DFT results

Ge3Si (C2/m, no. 12) (+0.5% uniaxial strain along [100]) was studied in r2SCAN meta-GGA, where its lattice constant a equals 26.12 Å, its lattice parameter b equals 3.967 Å, its unit-cell edge length c equals 6.860 Å, its mass density equals 4.614 g/cm^3, its avg. NN distance rNN equals 2.412 Å and its shortest bond length from Si to its first coordination sphere equals 2.368 Å.
CaGeC2O6 (R-3) was studied in HSE06+BSE, where its median optical excitation energy equals 7.222 eV.
Mg2NiO3 (Immm, no. 71) was studied in PBEsol+DMFT, where its calculated energy gap equals 5.31 eV.
PuAl2 (P6/mmm, no. 191) was studied in DFT (PBEsol) (remark: not the ground state), where its average electron speed at the Fermi level equals 2.088 10⁵ m/s, its DOS spin polarization near EF equals 62.31 %, its Voigt–Reuss–Hill shear modulus equals 54.04 GPa, its Young's modulus (Voigt–Reuss–Hill average) equals 128.0 GPa, its elastic stiffness c11 equals 168.6 GPa and its elastic stiffness c12 equals 39.24 GPa.
Tl4HClBr2 (P2/m, no. 10) was studied in r2SCAN meta-GGA, where its vt (polycrystal) equals 0.966 km/s and its θD^el equals 102.2 K.
Within DFT (PBEsol), RbGeO (I4/mmm) is found to have a calculated energy gap of 0.00 eV.
TeAsCl (P3m1, no. 156) was studied in rev-vdW-DF2, where its elastic stiffness c33 equals 36.88 GPa, its elastic stiffness c44 equals 16.11 GPa and its νH equals 0.247.
sodium hydrogen difluoride (NaHF2) (R-3m, no. 166) was studied in r2SCAN meta-GGA, where its calculated direct gap Eg,dir equals 7.980 eV.
La4Ir3Ge (Pmm2, no. 25) (at 1.5 GPa) was studied in r2SCAN meta-GGA, where its lattice constant a equals 4.174 Å, its lattice parameter b equals 4.336 Å, its unit-cell edge length c equals 10.76 Å, its mass density equals 10.27 g/cm^3, its avg. NN distance rNN equals 2.837 Å and its shortest bond length from Ge to its first coordination sphere equals 2.592 Å.
Within DFT (PBEsol), MoFe2Ge (Ama2) is found to have a ΔHf of -0.02 eV/atom.
Cu2C3S3 (P-1, no. 2) (at 12 GPa) was studied in DFT (PBEsol), where its mean atomic volume equals 11.6 Å³ per atom.
Within MN12-SX, Ga4TeS3 (P1, no. 1) is found to have a calculated energy gap of 1.87 eV.
PbHg3SeTe3 (Pmm2) was studied in HLE17 (remark: doubtful), where its hole effective mass (harmonic mean over directions) equals 2.473 m_0.
NaLaCu2I6 (R-3) was studied in DFT (PBEsol), where its Voigt–Reuss–Hill shear modulus equals 4.88 GPa, its Young's modulus (Voigt–Reuss–Hill average) equals 13.29 GPa, its νH equals 0.362, its isotropic aggregate VP equals 2.195 km/s and its vt (polycrystal) equals 1.022 km/s.
Tl2Ga2S3Te (Pm, no. 6) was studied in r2SCAN meta-GGA, where its ΔHf equals -0.37 eV/atom.
tetradymite-type Bi2Se2Te (+1.5% biaxial strain in the (11-20) plane) was studied in r2SCAN+D3(BJ), where its mean atomic volume equals 31.5 Å³ per atom. When unstrained Bi2Se2Te (R-3m) is measured, the volume is 29.43 Å³/atom (diffraction).
lead diselenide (PbSe2) (Pbcn, no. 60) was studied in DFT (PBEsol), where its calculated energy gap equals 0.00 eV.
Pt4Se (P-421c) was studied in PET-OMat-S (machine-learned potential), where its mean atomic volume equals 16.6 Å³ per atom.
Within PET-OMAD-S (machine-learned potential), Ge3Se4 (C2/m, no. 12) is found to have a ΔHf of -0.20 eV/atom.
Ga4Al2PSb5 (R3) (-3% biaxial strain in the (10-10) plane) was studied in r2SCANh, where its calculated energy gap equals 0.63 eV.
Within HSE06 hybrid DFT, Ba5Sr3Ca2Zn2 (I4mm, no. 107) (I4mm order with 53% unlike pairs) (remark: doubtful: it includes the strain energy of another functional's geometry) is found to have an energy relative to the Imm2 ordering of 12.53 meV/atom.
Within HSE06 hybrid DFT, hexaindium heptasulfide (In6S7) (P2_1/m, no. 11) (-0.75% biaxial strain in the (001) plane) is found to have a calculated direct gap Eg,dir of 0.805 eV. Experimentally, unstrained In6S7 (P21/m) has a band gap of 0.93 eV (optical band-edge spectroscopy).
Within MACE-MPA-0 (machine-learned potential), Y5Nb2O12 (C2/m, no. 12) (-1% biaxial strain in the (001) plane) is found to have a strain energy of 2.311 meV/atom and an average in-plane stress (tensile positive) of -2.746 GPa.
Ru2VO6 (P4_2/mnm, no. 136) was studied in DFT (PBEsol) (remark: without LO-TO splitting), where its highest Γ-point phonon frequency equals 729 1/cm.
C40H42 (P-1, no. 2) (at 1 GPa) was studied in DD-RSH-CAM, where its calculated direct gap Eg,dir equals 3.101 eV. When C40H42 (P-1) is measured, the optical gap is 2.47 eV (film, optical absorption onset).
Within HSE06+BSE, Ba2BiTaO6 (R-3) is found to have a reflectivity at 589 nm of 17.73 % and a refractive index n (λ = 589 nm) of 2.455.
Within DFT (PBEsol), FeCo4Pt (P6/mmm) is found to have a mean atomic volume of 11.5 Å³ per atom.
Within SevenNet-l3i5 (machine-learned potential), WRu4NiAl2 (R-3m, no. 166) is found to have a B0 of 230 GPa.
Within DFT (PBEsol), Co4Ni3Ga (I4/mmm, no. 139) is found to have a net magnetization of 0.89 μ_B/atom.
Within HSE06+D3, antimony(III) telluride (Sb2Te3) (P-3m1, no. 164) is found to have a mean atomic volume of 33.0 Å³ per atom. Experiment gives Sb2Te3 (R-3m) a volume of 31.97 Å³/atom (302 K, diffraction).
Within SevenNet-0 (machine-learned potential), Na4AuI5 (R-3m, no. 166) (remark: without LO-TO splitting) is found to have a highest Γ-point phonon frequency of 157 1/cm.
Pt2Ni3Al5 (P4/mmm, no. 123) was studied in DFT (PBEsol), where its average DOS within approximately ±0.2 eV of the Fermi level equals 0.389 states/eV per atom.